Computed values

[hybrid DFT (HSE06)] MgInAlO4 (space group R3m), -1% uniaxial strain along [0001]: calculated energy band gap = 4.4 eV
[rMS-RPBEl] intermetallic HfZrZnIn (space group No. 139): calculated energy band gap = 0.0 eV
[DFT (r2SCAN)] intermetallic AuCu6Zn (space group No. 123): calculated energy band gap = 0.0 eV
[HLE17] ordered Mg0.5Zn0.5O (space group No. 115): calculated energy band gap = 3.2 eV [expt.: Mg0.5Zn0.5O (alloy): band gap 4.5 eV (film)]
[hybrid DFT (HSE06)] Ta2Nb2Mn (space group Fmmm): calculated energy band gap = 0.0 eV
[DFT-PBEsol] sodium lithium magnesium selenide NaLiMgSe2 (space group No. 156), using the NaLiMgS2 cell parameters: calculated energy band gap = 2.5 eV
[hybrid DFT (HSE06)] magnesium nitride Mg3N2 (space group No. 167), [0001] axis strained uniaxially by +0.5%: calculated energy band gap = 2.3 eV [expt.: unstrained Mg3N2 (anti-bixbyite, Ia-3): band gap 2.8 eV]
[HISS+SOC] yttrium tantalum oxide Y5Ta2O12 (space group No. 12) (remark: doubtful: a missing or small moment may come from starting with too little spin, or none): calculated energy band gap = 0.0 eV
[hybrid DFT (HSE06)] beryllium cadmium selenide BeCdSe2 (space group No. 115), (001) plane strained biaxially by -0.5%: calculated energy band gap = 2.5 eV
[DFT-PBEsol] FMgO (space group No. 12): calculated energy band gap = 3.7 eV
[DFT (LDA)] AuBiOSe (space group No. 129), using the AgBiOSe cell parameters: calculated energy band gap = 0.0 eV
[DFT (r2SCAN)] strontium ruthenium oxide SrRu2O6 (space group No. 162), (10-10) plane strained biaxially by +0.8%: calculated energy band gap = 0.0 eV [expt.: unstrained SrRu2O6 (P-31m): band gap 0.4 eV (single crystal, 10 K, Ru L3 RIXS)]
[HSE03] hafnium zirconium niobium telluride HfZrNbTe6 (space group No. 156): calculated energy band gap = 0.0 eV
[HSE12s] scandium arsenide Sc3As2 (space group No. 166): calculated energy band gap = 0.0 eV
[hybrid DFT (HSE06)] C2GeN2S2 (space group No. 2), using the SnC2N2S2 cell parameters: calculated energy band gap = 2.9 eV
[HSE03] Ag2C3CuN3S3 (space group No. 8): calculated energy band gap = 3.0 eV
[hybrid DFT (HSE06)] sodium silver thorium sulfide Na2Ag2ThS4 (space group No. 12): calculated energy band gap = 2.6 eV
[DFT (r2SCAN)] InGaP2 (space group P-4m2), 3 + 3 superlattice: calculated energy band gap = 1.4 eV [expt.: Ga0.5In0.5P (alloy, F-43m): band gap 1.9 eV (298 K, direct, random alloy (disordered Ga/In))]
[r2SCAN+D3(BJ)-ATM] intermetallic SrAg2Ga (space group No. 166), +1.6% strain along [1-100], no Poisson relaxation: calculated energy band gap = 0.0 eV
[r2SCAN+SOC] NbW2AlN4 (space group P3m1): calculated energy band gap = 0.0 eV
[r2SCAN50] stannite Ag2SnTe4Zn: calculated energy band gap = 2.5 eV
[hybrid DFT (HSE06)] magnesium platinum gallium silicide Mg4Pt2GaSi (space group No. 187): calculated energy band gap = 0.0 eV
[DFT-PBEsol] YRhNiB2C (space group I-4m2): calculated energy band gap = 0.0 eV
[DFT-PBEsol] intermetallic YNi2Ga4 (space group No. 139): calculated energy band gap = 0.0 eV